Calculated properties

crystal  symmetry  case  expt.  theory  result
potassium hexafluorobismuthate (KBiF6)  No. 132  -  KBiF6 (P-4c2): volume = 17.33 Å³/atom (diffraction)  PET-OMat-S (machine-learned potential)  atomic volume 19.1 Å^3/atom
orthorhombic tin selenide  No. 62  under biaxial strain of +2.4% in the (100) plane  unstrained SnSe (Pnma): band gap = 0.9 eV (approximate)  GW (G0W0 from PBE)  computed bandgap energy 0.99 eV